DFT results

Within PET-OMat-S (machine-learned potential), V4Ta2N3 [No. 12] is found to have a volume of 11.6 Å³/atom. Zn2Hg2CdSe5 [No. 119] ((001) biaxial strain, ε = +1%) was studied in PET-OMat-S (machine-learned potential), where its volume equals 27.8 Å³/atom. Zn3Sc4Si [No. 166] was studied in DFT-PBEsol, where its volume equals 17.6 Å³/atom. Within MACE-MPA-0 (machine-learned potential), Si2CGe [No. 42] is found to have a volume of 16.2 Å³/atom. Within PET-OMAD-S (machine-learned potential), HfTiWSi6 [P2] is found to have a volume of 14.2 Å³/atom. BaCF [No. 12] ((001) biaxial strain, ε = +2.4%) was studied in r²SCAN+D3(BJ)-ATM, where its volume equals 21.8 Å³/atom. NiAs-type AlP was studied in HSE12s, where its volume equals 15.8 Å³/atom. In experiments on unstrained Rh3Ta (Pm-3m), the volume is 14.38 Å³/atom (diffraction). Within TM, L12 Rh3Ta (ε_[001] = +2.4%, uniaxial) is found to have a volume of 14.6 Å³/atom. Within DFT-r2SCAN, PdOsP [No. 216] is found to have a volume of 14.4 Å³/atom. Experimentally, BaFBr (P4/nmm) has a volume of 25.20 Å³/atom (diffraction). Within DFT-r2SCAN, matlockite-type BaFBr [P4/nmm] is found to have a volume of 25.4 Å³/atom. Within DFT-PBEsol, CuPtAl2 [Cmmm] (remark: doubtful: it relaxed to a cell whose proportions differ from the given one's by over 8%) is found to have a volume of 13.7 Å³/atom. Experimentally, GaP (F-43m) has a volume of 20.24 Å³/atom (diffraction). hexagonal GaP was studied in PET-MAD-S 1.6 (machine-learned potential), where its volume equals 20.2 Å³/atom.